DFT results

ordered WS₁.₅Se₀.₅ (P3m1), +1% [112̄0] uniaxial strain; PET-OMAD-S+D3(BJ) (machine-learned potential); mean atomic volume 17.2 Å3/atom
WMo3S8 (P-6m2), -1.5% uniaxial strain along [11-20]; GFN1-xTB (tight binding) (remark: doubtful: it relaxed to a cell whose proportions differ from the given one's by over 8%); mean atomic volume 17.4 Å3/atom
mercury magnesium telluride Hg₂MgTe₃ (Imm2); PBE; mean atomic volume 36.1 Å3/atom
copper iron carbide CuFe₇C₂ (P4/mmm), -1% (001) biaxial strain; LDA; mean atomic volume 9.8 Å3/atom
InGaAsSb (Pmm2); PET-OMAD-S (machine-learned potential); mean atomic volume 28.4 Å3/atom
Cd₃S₂Se (P3m1), +1.5% (0001) biaxial strain; Stillinger-Weber (force field); mean atomic volume 26.3 Å3/atom
sodium silver chloride NaAgCl₂ (R3m); PBEsol; mean atomic volume 27.1 Å3/atom
body-centered cubic Au; r2SCAN; mean atomic volume 17.7 Å3/atom [observed: Au (Fm-3m): volume 16.96 Å³/atom (diffraction)]
zinc-blende ZnS (F-43m); PBE; mean atomic volume 20.1 Å3/atom [observed: volume 19.84 Å³/atom (diffraction)]
intermetallic SrZrGa₂Pb₂ (Amm2); PBE; mean atomic volume 27.4 Å3/atom
manganese gallium nitride Mn₃GaN (Pm3̄m); PBEsol; mean atomic volume 10.3 Å3/atom [observed: volume 11.85 Å³/atom (diffraction)]
intermetallic Ti₃TaAl₈ (Imm2), +2% (010) biaxial strain; EAM (force field); mean atomic volume 17.2 Å3/atom
fcc Co; PBEsol; mean atomic volume 10.4 Å3/atom [observed: volume 11.13 Å³/atom (291 K, diffraction)]
In₂HfSiO₇ (Cm); PBEsol; mean atomic volume 13.5 Å3/atom
Sn₂AsBr (Amm2), at p = 2 GPa; r2SCAN+rVV10; mean atomic volume 25.9 Å3/atom
lithium tantalum niobium oxide Li₂TaNbO₆ (R3̄), at p = 12 GPa; PBE; mean atomic volume 10.1 Å3/atom
MoSi4C5 (P3m1), +3% uniaxial strain along [0001]; PBEsol; mean atomic volume 11.0 Å3/atom
Na₂H₃CO₄F (P2₁/m), +2% (010) biaxial strain; PBEsol; mean atomic volume 10.1 Å3/atom
copper oxide Cu₂O (Pn3̄m); PBEsol; mean atomic volume 12.6 Å3/atom [observed: volume 12.97 Å³/atom (diffraction)]
InAlPSb (P3m1); PBE; mean atomic volume 28.0 Å3/atom
ordered In₀.₂₅Ga₀.₇₅N (Pm); PET-MAD-S 1.6 (machine-learned potential); mean atomic volume 12.4 Å3/atom
NbP (P63/mmc), started as NiAs type; PW91; mean atomic volume 16.1 Å3/atom
AlSbO₄ (P3₂21); rSCAN; mean atomic volume 15.3 Å3/atom
titanium tungsten oxide TiWO₅ (Pmn2₁); PBEsol; mean atomic volume 13.1 Å3/atom
ordered Sc₀.₈In₀.₂N (R3̄m); PBE; mean atomic volume 11.8 Å3/atom
Y2ScAlO6 (P-6m2); PBE; mean atomic volume 12.9 Å3/atom
lithium platinum carbide Li₂PtC₂ (P3̄m1), +1% [112̄0] uniaxial strain; PBE; mean atomic volume 13.7 Å3/atom
ordered Hf₀.₅Zr₀.₅Si (Pmm2); PET-OMat-S (machine-learned potential); mean atomic volume 18.3 Å3/atom
scandium aluminum oxide ScAlO₃ (R3c); r2SCAN+D3(BJ)-ATM; mean atomic volume 9.7 Å3/atom [observed: ScAlO3 (Pnma): volume 9.30 Å³/atom (283 K, diffraction)]
lead copper oxide PbCu₂O₃ (Cmmm); PBEsol; mean atomic volume 13.5 Å3/atom
rubidium thallium tin fluoride RbTlSnF₆ (P3m1); PBEsol; mean atomic volume 16.7 Å3/atom
ZrCrCo (Amm2); PBE; mean atomic volume 14.4 Å3/atom